We ran r2SCAN meta-GGA on MgAuSb in F-43m, cubic and found that its computed energy band gap is 0.0 eV. When the (0 0 1) face of B1 neptunium monoantimonide (film 15.3 angstroms in thickness) is calculated with DFT (PBEsol), the DOS near E_F (about ±0.2 eV) is 4.237 states/eV per atom, the spin polarization ratio near the Fermi energy is 96.28 % and the largest local spin magnetic moment μ_spin is 3.645 μB. We ran HSE06 hybrid DFT on the (1 1 0) face of HfH2Se2 in C2/m, monoclinic (film 13.2 angstroms in thickness) and found that its IP is 6.8 eV. When the (100) surface of Pb2SeTe in Pmn21 (6.8 Å film) is calculated with r2SCAN meta-GGA, the computed minimum direct band gap is 1.093 eV. As measured, bulk PbSe0.5Te0.5 (alloy, Fm-3m) has a band gap of 0.3 eV (300 K, optical gap). When titanium on the vanadium site in Ba2V2O5 in P4/mmm, tetragonal (site fraction 1/8) is calculated with HISS (remark: doubtful: the cells may be in different spin or electronic states, so their differences needn't come from the stated change), the M_tot per cell is 15 μB. When a neutral hydrogen vacancy in HCoO2 in R-3m, rhombohedral (pure-element reservoirs, 64-atom supercell) is calculated with DFT (PBEsol) (remark: doubtful: the cell's symmetry or starting geometry may have kept it from a lower structure), the ΔE_f is 1.5 eV. When Sr4AgPtPd6Al8 in I-42m, tetragonal is calculated with r2SCAN meta-GGA, the formation enthalpy is -0.7 eV atom⁻¹. We ran DFT-LDA on Mg7Pt2Au2 in Imm2, orthorhombic (remark: doubtful: it includes the strain energy of another functional's geometry) and found that its formation enthalpy is -0.6 eV atom⁻¹. We ran DFT (PBEsol) on Ga4NP2Sb in Pmm2, orthorhombic and found that its DOS near E_F (about ±0.4 eV) is 0.175 states/eV per atom. We ran HSE06 hybrid DFT on the (001) surface of Zr2Sn in Pnma (4.6 Å film) and found that its DOS near E_F (about ±0.2 eV) is 0.888 states/eV per atom. We ran optPBE-vdW on the (0 1 0) face of Ga2AlBAs4 in Cm, monoclinic (film 3.8 angstroms in thickness) and found that its computed minimum direct band gap is 1.853 eV. We ran r2SCAN meta-GGA on the (0 0 1) face of Fe5Co6Si in Immm, orthorhombic (film 5.9 angstroms in thickness) and found that its surface energy σ is 2.8 J m-2. We ran r2SCAN meta-GGA on Mn2Fe3Co4Ni3 in Cm, monoclinic and found that its DOS near E_F (about ±0.4 eV) is 0.811 states/eV per atom, its spin polarization ratio near the Fermi energy is -52.49 % and its largest local spin magnetic moment μ_spin is 3.142 μB. When neutral strontium on the manganese site in Sr2MnS2F2 in P-4m2, tetragonal (calculated in a cell of 28 atoms) is calculated with DFT (PBEsol), the average nearest-neighbor outward relaxation at the defect site is 0.318 Å and the maximum host-atom displacement Δr_max is 0.356 Å. We ran v2-sregTM on the (0 1 0) face of IrPtGe2 in P21/m, monoclinic (film 5.5 angstroms in thickness) and found that its work function φ is 4.8 eV. We ran PET-MAD-S 1.6 (machine-learned potential) on Ti2Ir5Rh in I4/mmm and found that its volume is 14 Å^3/atom.